Computed values

When HfSiGe₂ [R3m] is calculated with PBEsol, the mean magnitude of the group velocity on the Fermi surface is 2.160 10⁵ m/s.
We ran MACE-MPA-0 (machine-learned potential) on NbMoB₄ [Pmmm] and found that its softest optical mode frequency at q = 0 (negative if unstable) is 106.0 1/cm.
We ran PBEsol on In₄PO₄I [C2/m] and found that its E_form is -0.98 eV atom⁻¹.
We ran PBE on ZnSnO₃ [R32] (under biaxial strain of +2.4% in the (0001) plane) and found that its direction-averaged in-plane stress σ_ip (positive for tension) is 6.918 GPa.
When Y₂GeSiO₇ [Cm] (under biaxial strain of +0.75% in the (010) plane) is calculated with HSE06@PBE, the calculated band gap E_g is 6.11 eV.
When InBi [Fm-3m] is calculated with PBEsol, the D_calc is 9.014 g/cm³, the average nearest-neighbour interatomic distance is 3.101 Å, the a-axis lattice constant is 6.202 Å and the average distance from the Bi site to its 6 nearest neighbors is 3.101 Å.
We ran r²SCAN on stannite Cu₂CoSnS₄ and found that its magnetic moment is 0.37 Bohr magnetons per atom.
Measurements on unstrained GeS (Pnma) find a volume of 20.48 Å³/atom (diffraction). When GeS [R3m] (under biaxial strain of -1.5% in the (0001) plane) is calculated with LDA, the atomic volume is 18.6 Å3/atom.
We ran PBE on CaSnZn₂O₄ [C2/m] and found that its average distance from the Ca site to its 6 nearest neighbors is 2.360 Å.
Measurements on TiS2 (P-3m1) find a bulk modulus of 45.9 GPa (by x-ray diffraction under pressure). We ran GFN1-xTB (tight binding) on TiS₂ [P-3m1] (remark: doubtful: it relaxed to a cell whose proportions differ from the given one's by over 8%) and found that its compression modulus is 47 GPa.
We ran PBEsol on KSbCrO₃ [Imm2] and found that its D_calc is 4.947 g/cm³, its average nearest-neighbour interatomic distance is 1.996 Å, its a-axis lattice constant is 3.640 Å, its unit cell dimension b is 3.908 Å, its unit-cell parameter c is 12.31 Å and its average distance from the Sb site to its 7 nearest neighbors is 2.629 Å.
Experiment gives AlAs (F-43m) a band gap of 2.16 eV (approximate). When AlAs [Pa-3] is calculated with LDA, the calculated band gap E_g is 0.22 eV.